Calculated properties

Al2CO in R-3m, rhombohedral by PBEsol (remark: without LO-TO splitting) → highest zone-center phonon frequency 759 cm-1
Sc3Sb2Se in Immm, orthorhombic by r2SCAN → lattice constant a 4.049 Å, lattice constant b 5.770 Å, lattice constant c 12.21 Å, density 5.325 g/cm³, mean distance to the nearest neighbour 2.848 Å, shortest distance from Se to its first shell of neighbours 2.809 Å
TeO2 in Fdd2, orthorhombic, +3% biaxial strain in the (001) plane, other dimensions held by PBEsol → static dielectric constant 22.2; vs expt.: unstrained TeO2 (P41212): static permittivity = 23.4 (single crystal, 298 K)
MgHfO3 in R-3 by PBEsol (remark: doubtful) → mean electron effective mass 2.00 m_e
YAlCO in P63mc by MS-B86bl → volume 13.6 Å³/atom
Hf3STe5 in R3 by r2SCAN+D3(BJ) → volume 29.8 Å³/atom
ordered Ag2MgIn0.5Ga0.5 in P4/mmm, tetragonal by PET-OMat-S (machine-learned potential) → volume 18.4 Å³/atom
MoSiGe in P3212, trigonal, +0.75% biaxial strain in the (0001) plane by PBEsol → volume 14.2 Å³/atom
AuAgCl6 in P312, trigonal, +3.38% shear strain between [0001] and [1-100] by SCAN+rVV10 → calculated smallest direct gap 0.401 eV
CaScTaAu2 in I-4m2 by PBEsol → resistivity times mean free path, ρλ (in the basal plane) 45.70 10⁻¹⁶ Ω m², resistivity times mean free path, ρλ (along c) 35.69 10⁻¹⁶ Ω m², Poisson's ratio (Hill average) 0.415, longitudinal speed of sound in a polycrystal 3.394 km/s, transverse speed of sound in a polycrystal 1.295 km/s, elastic Debye temperature 155.2 K
TiMnRhGe in F-43m, cubic, +1.6% biaxial strain in the (001) plane by PBEsol → lowest optical phonon at the zone centre (negative if imaginary) 202.8 cm⁻¹
ordered MgSi0.5Ge0.5As2 in I-4, tetragonal by MACE-MPA-0 (machine-learned potential) → elastic constant C44 33.91 GPa, Poisson's ratio (Hill average) 0.338, longitudinal speed of sound in a polycrystal 4.900 km/s, transverse speed of sound in a polycrystal 2.426 km/s, elastic Debye temperature 278.1 K
Sn2Te3 in R-3m, rhombohedral by rVV10 (remark: without LO-TO splitting) → highest zone-center phonon frequency 146 cm-1
SiSe2 in Ibam, orthorhombic, at 6 GPa by rVV10 (remark: without LO-TO splitting) → highest zone-center phonon frequency 486 cm-1; vs expt.: SiSe2 (bulk chain structure of edge-sharing tetrahedra, Ibam) at ambient pressure: highest zone-centre phonon = 515 cm⁻¹ (Raman)
wurtz-stannite Ag2CdSiS4, +2.4% biaxial strain in the (010) plane by r2SCAN (remark: without LO-TO splitting) → highest zone-center phonon frequency 511 cm-1
Heusler NbRu2Al, +0.8% uniaxial strain along [001] by r2SCAN → density 9.141 g/cm³, mean distance to the nearest neighbour 2.668 Å, shortest distance from Ru to its first shell of neighbours 2.668 Å, longest distance from Ru to its first shell of neighbours 2.668 Å, mean transverse strain -0.203 %
InAl2N3 in Imm2, +1% biaxial strain in the (010) plane, other dimensions held by PET-MAD-S 1.6 (machine-learned potential) → energy relative to the unstrained cell 3.381 meV/atom, mean in-plane stress, positive in tension 4.393 GPa
VPd2Au in P4/mmm by PBEsol (remark: without LO-TO splitting) → highest zone-center phonon frequency 280 cm-1
LuSc2InN4 in I4/mmm, tetragonal by AK13 → calculated band gap 1.23 eV
ordered In0.75Ga0.25P0.25Sb0.75 in Pm, monoclinic, +1.5% shear strain between [001] and [010] by SevenNet-l3i5 (machine-learned potential) → lowest optical phonon at the zone centre (negative if imaginary) 29.98 cm⁻¹
LiZnBiF6 in P3 by PBEsol → bulk modulus 60 GPa
Ta2Co in I4/mcm, tetragonal by LDA → volume 14.7 Å³/atom; vs expt.: volume = 15.49 Å³/atom (diffraction)
Zn2SO in P-4m2 by B1WC → calculated band gap 1.64 eV; vs expt.: ZnO0.5S0.5 (alloy): band gap = 2.6 eV (film)
alpha-SnO in P4/nmm by HSE06+D3(BJ) → density of states within about 0.2 eV of the Fermi level 0.030 states/eV per atom
ordered ZnS0.75Te0.25 in R3m, rhombohedral, -4.5% uniaxial strain along [0001], other dimensions held by Stillinger-Weber (force field) → energy relative to the unstrained cell 22.01 meV/atom, uniaxial stress, positive in tension -7.543 GPa
BiSb3Te6 in Pm, monoclinic by HSE06+D3(BJ) → calculated band gap 0.55 eV; vs expt.: BiSb3Te6 (alloy, R-3m): band gap = 0.17 eV (FTIR absorption edge)
Ba3La in P4/mmm, tetragonal by r2SCAN → density 4.077 g/cm³, mean distance to the nearest neighbour 4.101 Å, lattice constant a 4.690 Å, lattice constant c 10.20 Å, mean distance from the La site to its 8 nearest neighbours 4.012 Å
Rb2P3N3 in Fmmm by r2SCAN+D3(BJ)-ATM → formation energy 0.03 eV/atom
W3V in Cmcm, on the lattice of Nb3V by r2SCAN → phonon-limited resistivity at 300 K 7.3 μΩ cm
HfTaMo2 in Fm-3m, cubic by PBEsol → elastic Debye temperature 267.0 K
VRuCu2 in P4/mmm, tetragonal by MACE-MPA-0 (machine-learned potential) → shear modulus (Hill average) 47.83 GPa, Young's modulus (Hill average) 132.1 GPa, elastic constant C11 218.7 GPa, elastic constant C12 207.2 GPa, elastic constant C13 142.5 GPa, elastic constant C33 247.3 GPa
InS in Fmm2, orthorhombic by r2SCAN+rVV10 → formation energy -0.75 eV/atom; vs expt.: InS (Pnnm): formation enthalpy = -140.6 kJ/mol, or -0.7286 eV/atom (298 K)